First-principles data

* orthorhombic Mn2Rh3Ge(0 1 0) surface in No. 65, 12.8 Å thick layer: HSE06 (remark: doubtful: it includes the strain energy of another functional's geometry) surface energy 1.80 J/m2
* orthorhombic Ta4VRe6Si in No. 38: PET-MAD-S 1.6 (machine-learned potential) bulk modulus 213 GPa
* triclinic La4Se3S5 in No. 1: r2SCANh (remark: doubtful: it includes the strain energy of another functional's geometry) energy of mixing from LaSe2 and LaS2 in the P21/c structure 12.12 meV/atom
* monoclinic AgZnCdGaTe4 in No. 6: HSE06 energy of mixing from AgCd2GaTe4 and AgZn2GaTe4 in the Pm structure -2.206 meV/atom
* tetragonal Mg2In9Sn in No. 123: HSE06 density of states within about 0.4 eV of the Fermi level 0.384 states/eV per atom
* monoclinic Ag2N2C2SO in No. 6: SevenNet-l3i5+D3(BJ) (machine-learned potential) bulk modulus 16 GPa
* tetragonal WPt14Pd in No. 123, neutral platinum vacancy (site 1 of 5), 32-atom supercell: HSE06 density of states within about 0.4 eV of the Fermi level 0.892 states/eV per atom
* L21 CrCo2Ga: BEEF-vdW density of states within about 0.4 eV of the Fermi level 1.032 states/eV per atom, spin polarisation near the Fermi level 76.06 %, largest spin moment on one atom 1.614 μB
* monoclinic CaSn2Br6 in No. 12, silver incorporated on the tin sublattice, sublattice concentration 1/6: HSE06 theoretical widest gap near the Fermi level 3.030 eV, theoretical gap between filled and empty levels 0.000 eV
* monoclinic MgSnFeF6(1 0 0) surface in No. 5, 5.3 Å thick layer: HSE12s largest spin moment on one atom 3.544 μB
* Ag2SeO3 in P21/c: HSE06 (remark: doubtful: it relaxed to a cell whose proportions differ from the given one's by over 8%) theoretical widest gap near the Fermi level 3.429 eV, theoretical gap between filled and empty levels 3.429 eV [experimental value: band gap = 3.72 eV (powder, diffuse reflectance)]
* rhombohedral Mg4Rh2PtAu(10-10) surface in No. 166, 6.4 Å thick layer: BEEF-vdW density of states within about 0.2 eV of the Fermi level 0.402 states/eV per atom
* Ca2Sn2AsP, (110) slab, thickness ≈ 12 Å, Sr substituted for the outermost Ca: r2SCAN work function 3.62 eV
* tetragonal WMn2Pt9 in No. 123, neutral interstitial hydrogen, 24-atom supercell: PBEsol density of states within about 0.4 eV of the Fermi level 0.683 states/eV per atom, spin polarisation near the Fermi level 24.74 %, net spin moment of the cell 19.61 μB, largest spin moment on one atom 3.862 μB
* rhombohedral Ag3NO3Se in No. 161, cobalt incorporated on the silver sublattice, sublattice concentration 1/12: r2SCAN (remark: doubtful: the moment doesn't fit the electron count, so bands are partly filled on this k-mesh) theoretical widest gap near the Fermi level 0.512 eV, theoretical gap between filled and empty levels 0.000 eV
* orthorhombic BeZn3S2Se2 in No. 35: AM05 theoretical widest gap near the Fermi level 2.084 eV, theoretical gap between filled and empty levels 2.084 eV